DFT results

Within DFT (LDA), ordered Si2.25Ge0.75N4 in P1, No. 1 is found to have a calculated widest DOS gap near the Fermi level EF of 4.021 eV and a calculated energy gap between occupied and unoccupied states of 4.021 eV.

The point defect N(C) (next to 4 Si) in TiSi2C3 in P63mc, No. 186 (dopant: N, 16.7%) was studied in hybrid DFT (HSE06) (remark: doubtful), where its calculated widest DOS gap near the Fermi level EF equals 0.943 eV, its net μ_spin per cell equals 0.059 Bohr magnetons and its highest spin magnetic moment among all atomic sites equals 0.182 Bohr magnetons.

Ge substituting for In in InAlO3 in R3m (14.3% Ge) was studied in DFT (r2SCAN), where its calculated widest DOS gap near the Fermi level EF equals 2.676 eV and its calculated energy gap between occupied and unoccupied states equals 0.000 eV.

Within DFT (PBE), the point defect Se(S) (site 1 of 4) in SnBa2S4 in P21/c, No. 14 (1 of 16 replaced) is found to have a calculated widest DOS gap near the Fermi level EF of 1.896 eV and a calculated energy gap between occupied and unoccupied states of 1.896 eV.

Within SCAN, a neutral In-on-Ga antisite (site 1 of 4) in InGaN2 in P3m1 (48-atom cell) is found to have a calculated widest DOS gap near the Fermi level EF of 0.386 eV and a calculated energy gap between occupied and unoccupied states of 0.386 eV. In the lab, In0.5Ga0.5N (alloy, wurtzite, P63mc) shows a band gap of 1.75 eV (film, 295 K, optical absorption).

The point defect O(N) in LiH2N in C2, No. 5 (1 of 8 replaced) was studied in DFT (r2SCAN), where its calculated widest DOS gap near the Fermi level EF equals 2.623 eV and its calculated energy gap between occupied and unoccupied states equals 0.000 eV.

Within mBJ, ordered Mg0.25Zn0.75O in Amm2, No. 38 is found to have a calculated widest DOS gap near the Fermi level EF of 3.048 eV and a calculated energy gap between occupied and unoccupied states of 3.048 eV. Experimentally, Mg0.25Zn0.75O (alloy, P63mc) has a band gap of 3.83 eV (film, optical absorption).

Within DFT (PBEsol), aluminum orthoarsenate (AlAsO4) in I-4, No. 82 is found to have a calculated widest DOS gap near the Fermi level EF of 4.381 eV and a calculated energy gap between occupied and unoccupied states of 4.381 eV.

The point defect Hg(Ga) (site 1 of 2) in AlGa2In3N6 in Cm, No. 8 (1 of 6 replaced) was studied in r²SCAN+rVV10, where its calculated widest DOS gap near the Fermi level EF equals 0.424 eV and its calculated energy gap between occupied and unoccupied states equals 0.000 eV.

ordered Sc0.5In0.5N in R-3m, No. 166 was studied in SCAN, where its calculated widest DOS gap near the Fermi level EF equals 1.432 eV and its calculated energy gap between occupied and unoccupied states equals 1.432 eV.

A neutral Se-on-Te antisite (site 3 of 7) in W4SeTe7 in Cm (24-atom cell) was studied in hybrid DFT (HSE06) (remark: doubtful: the step to a band edge, which was taken from another method's bands, may not hold here), where its calculated widest DOS gap near the Fermi level EF equals 1.212 eV and its calculated energy gap between occupied and unoccupied states equals 1.212 eV.

P substituting for O in TiO2 in P3121 (1 in 18) was studied in PBE+U (remark: doubtful), where its calculated widest DOS gap near the Fermi level EF equals 1.282 eV. Experimentally, undoped TiO2 (I41/amd) has a band gap of 3.4 eV.

The point defect Pb(Al) in AlSc2N3 in P4/nmm, No. 129 (1 of 8 replaced) was studied in optB88-vdW, where its calculated widest DOS gap near the Fermi level EF equals 0.234 eV and its calculated energy gap between occupied and unoccupied states equals 0.000 eV.

Within DFT (PBE), a neutral Ga-on-P antisite (site 3 of 4) in Ga2Al3P4As in Cm (30-atom cell) (remark: doubtful: the moment doesn't fit the electron count, so bands are partly filled on this k-mesh) is found to have a calculated widest DOS gap near the Fermi level EF of 0.652 eV and a calculated energy gap between occupied and unoccupied states of 0.000 eV.

Within PBE0@PBE, the neutral point defect O(i) in PtK2C2 in P-3m1, No. 164 (simulation box of 30 atoms) is found to have a calculated widest DOS gap near the Fermi level EF of 2.164 eV and a calculated energy gap between occupied and unoccupied states of 2.164 eV.

Within HSE03, cassiterite (tin(IV) oxide) is found to have a calculated widest DOS gap near the Fermi level EF of 2.431 eV and a calculated energy gap between occupied and unoccupied states of 2.431 eV. Measurements on SnO2 (P42/mnm) find a band gap of 3.6 eV (tetragonal).

The point defect P(As) (site 3 of 7) in Al3Ga4As7 in Cm, No. 8 (1 of 21 replaced) was studied in PBE0@PBE, where its calculated widest DOS gap near the Fermi level EF equals 2.344 eV and its calculated energy gap between occupied and unoccupied states equals 2.344 eV.

GeSi3 in P3m1 was studied in DFT (r2SCAN), where its calculated widest DOS gap near the Fermi level EF equals 0.592 eV and its calculated energy gap between occupied and unoccupied states equals 0.592 eV.

Within DFT (PBEsol), the point defect N(O) (4-fold site) in Sn2CdMgO6 in R3, No. 146 (dopant: N, 8.33%) is found to have a calculated widest DOS gap near the Fermi level EF of 0.742 eV and a calculated energy gap between occupied and unoccupied states of 0.284 eV.

Within PBE0, zinc silicon nitride (ZnSiN2) in R3m, No. 160 is found to have a calculated widest DOS gap near the Fermi level EF of 2.754 eV and a calculated energy gap between occupied and unoccupied states of 2.754 eV.

The point defect Be(Al) in ordered Ga0.75Al0.25As in Amm2, No. 38 (1 of 4 replaced) was studied in DFT (r2SCAN), where its calculated widest DOS gap near the Fermi level EF equals 0.923 eV and its calculated energy gap between occupied and unoccupied states equals 0.000 eV. Experiment gives Ga0.75Al0.25As (alloy, F-43m) a band gap of 1.81 eV (film, 300 K, direct, reflectivity).

Within hybrid DFT (HSE06), the neutral point defect Sb(Cd) in a sheet of Cd2SbPS6 (simulation box of 30 atoms) is found to have a calculated widest DOS gap near the Fermi level EF of 1.508 eV, a calculated energy gap between occupied and unoccupied states of 0.000 eV and a highest spin magnetic moment among all atomic sites of 0.055 Bohr magnetons.

Within DFT (r2SCAN), the point defect Sn(Sb) (next to 1 Al and 3 Ga) in Al2Ga2InSb5 in R3m, No. 160 (1 of 20 replaced) is found to have a calculated widest DOS gap near the Fermi level EF of 0.456 eV and a calculated energy gap between occupied and unoccupied states of 0.000 eV.

Within HSEsol, the point defect B(Si) (next to 4 N) in melilite-type La2Si3N4O3 (dopant: B, 16.7%) is found to have a calculated widest DOS gap near the Fermi level EF of 2.851 eV, a calculated energy gap between occupied and unoccupied states of 0.453 eV, a net μ_spin per cell of 0.999 Bohr magnetons and a highest spin magnetic moment among all atomic sites of 0.172 Bohr magnetons.

A neutral In-on-Al antisite in ZnAlInSe4 in I-4 (35-atom cell) was studied in HSEsol, where its calculated widest DOS gap near the Fermi level EF equals 2.378 eV and its calculated energy gap between occupied and unoccupied states equals 2.378 eV.

The neutral point defect V(As) (site 3 of 3) in ordered AlP0.5As0.5 in Cm, No. 8 (simulation box of 48 atoms) was studied in revTPSS, where its calculated widest DOS gap near the Fermi level EF equals 0.726 eV and its calculated energy gap between occupied and unoccupied states equals 0.000 eV.

GaSrLi3Te4 in P-43m, No. 215 was studied in rSCAN, where its calculated widest DOS gap near the Fermi level EF equals 1.051 eV and its calculated energy gap between occupied and unoccupied states equals 1.051 eV.

Within hybrid DFT (HSE06), the point defect As(Se) (site 1 of 4) in ordered Cd0.75Zn0.25Se in P3m1, No. 156 (dopant: As, 6.25%) is found to have a calculated widest DOS gap near the Fermi level EF of 1.263 eV and a calculated energy gap between occupied and unoccupied states of 0.000 eV.

A neutral Ga vacancy in wurtzite GaN in P63mc (36-atom cell) was studied in HSE06@PBE, where its calculated widest DOS gap near the Fermi level EF equals 1.082 eV, its calculated energy gap between occupied and unoccupied states equals 0.426 eV, its net μ_spin per cell equals 3 Bohr magnetons and its highest spin magnetic moment among all atomic sites equals 0.236 Bohr magnetons. In the lab, undoped GaN (P63mc) shows a band gap of 3.4 eV (bulk).

Within DFT (PBE), the point defect Sn(Al) in caesium aluminate (CsAlO2) in Fd-3m, No. 227 (1 of 8 replaced) is found to have a calculated widest DOS gap near the Fermi level EF of 1.867 eV and a calculated energy gap between occupied and unoccupied states of 0.400 eV.

The neutral point defect V(Se) (site 3 of 3) in ordered GaTe0.25Se0.75 in P3m1, No. 156 (simulation box of 32 atoms) was studied in optB86b-vdW, where its calculated widest DOS gap near the Fermi level EF equals 0.321 eV and its calculated energy gap between occupied and unoccupied states equals 0.321 eV.

Within hybrid DFT (HSE06), CsMo3Se3 in P63/m is found to have a calculated widest DOS gap near the Fermi level EF of 0.478 eV and a calculated energy gap between occupied and unoccupied states of 0.478 eV.